First-principles data

Formula  Symmetry  Case  experimental value  Functional  Result
Hf6O  P-31c  (0001) in-plane biaxial strain of +2%  -  r2SCAN  relative change in the (0001) interplanar spacing -1.123 %
GaAlO3  R3m  (11-20) in-plane biaxial strain of +1.6%  GaAlO3 (alloy, R-3c): band gap 6.45 eV (film, XPS energy-loss onset)  GW (G0W0 from PBE)  calculated Eg 4.91 eV